DFT results

At the vdW-DF-cx level, C1 Ge1 Si2 in Pmn2₁, #31 (strained +2.4% in shear between [001] and [010]) shows a theoretical band gap of 0.00 eV.
According to revPBE, the Al-Ru compound Al₂Ru in P3̄m1, #164 (cell parameters taken from Al₂Cu) has a lowest zone-center optical phonon frequency (negative if imaginary) of 167.4 cm^-1.
At the DFT-PBEsol level, As5 Ga1 In6 Sb2 in R3m, #160 shows an average volume per atom of 29.3 A^3/atom.
According to DFT-r2SCAN, TaNbCo3Cu3 in P-6m2 (+2.4% biaxial strain in the (11-20) plane, other dimensions held) has a N(E) within ~0.2 eV of EF of 0.786 states/eV per atom, a strain-induced change in total energy of 21.24 meV atom⁻¹ and an average in-plane stress (tensile positive) of 10.82 GPa.
According to DFT-PBEsol, O4 Si1 Ti1 in P2, #3 (uniaxial [010] strain of -1.6%) has a strain-induced change in total energy of 0.738 meV atom⁻¹ and a uniaxial normal stress (compression negative) of -0.566 GPa.
According to DFT-PBEsol, Al8 As1 P7 in Cm, #8 (biaxial ε∥ = -1%, (010) plane) has an average volume per atom of 21.1 A^3/atom.
According to vdW-DF-cx, cubic Laves phase NaPt₂ (remark: without LO-TO splitting) has an ω_max(Γ) of 241 cm^-1.
According to DFT-PBE, CoO (cobalt oxide) in P4₂/mmc, #131 has a crystal density of 6.386 g/cm^3, an average nearest-neighbor distance of 1.885 Å, a unit cell dimension a of 2.747 Å, a c of 5.164 Å and an avg. NN distance at the Co site (4 neighbors) of 1.885 Å. Measurements on CoO (cubic, Fm-3m) find a density of 6.45 g/cm³ (298 K).
At the HSE06@PBE level, Ga2 S2 Se1 in Imm2, #44 (biaxial ε∥ = -1.2%, (100) plane) shows a theoretical Eg^dir of 1.554 eV.
At the HSEsol level, Sn2HfTiO6 in I4mm shows a theoretical band gap of 2.28 eV.
At the PET-OMAD-S (machine-learned potential) level, the Nb-Mo-Pt-Al compound Nb₃Mo₃PtAl in R3, #146 (uniaxial [0001] strain of +2%) shows an average volume per atom of 16.1 A^3/atom.
According to DFT (LDA), GaSb in P4/nmm (remark: doubtful: it includes the strain energy of another functional's geometry) has a ΔHf of 0.16 eV per atom. In experiments on GaSb (F-43m), the formation enthalpy is -45.91 kJ/mol (298 K, tin solution calorimetry).